AlB2-type TaB2 in P6/mmm, -1.5% biaxial strain in the (10-10) plane by r2SCAN → lattice constant c 3.258 Å, density 12.53 g/cm³, mean distance to the nearest neighbour 1.981 Å, shortest distance from Ta to its first shell of neighbours 2.407 Å, longest distance from Ta to its first shell of neighbours 2.429 Å, strain normal to the (10-10) plane 0.935 %; vs experiment: unstrained TaB2 (P6/mmm): a = 3.098, c = 3.227 Å, density 12.58 g/cm³
FeCoNi in Amm2 by SevenNet-l3i5 (machine-learned potential) → volume 10.7 Å³/atom
Cd2K2SrTe4 in C2/m, -2.4% biaxial strain parallel to (010), zero out-of-plane strain by HSE06 → theoretical smallest direct gap 2.013 eV, energy relative to the unstrained cell 6.301 meV/atom, mean in-plane stress, positive in tension -1.090 GPa
BrHSeSn in R3m by r2SCAN+D3(BJ) → volume 19.9 Å³/atom